Computed values

compound	experiment	method	result
hexagonal Laves phase zirconium dialuminide	a = 5.271, c = 8.758 Å (C14)	BEEF-vdW	unit-cell parameter a 5.291 Å; length of lattice vector c 8.758 Å
beta-sodium ferrite	a = 5.672, b = 7.136, c = 5.377 Å (diffraction, on the paper's own axes)	r2SCAN	unit-cell parameter a 5.680 Å; b-axis lattice constant 7.083 Å; length of lattice vector c 5.385 Å
tetragonal Br₅CsPb₂	-	LDA	elastic constant C33 22.1 GPa; elastic constant C44 11.8 GPa; elastic constant C66 20.0 GPa
dreyerite (bismuth vanadium tetraoxide)	-	MS2	elastic constant C33 288 GPa; elastic constant C44 37.9 GPa; elastic constant C66 11.3 GPa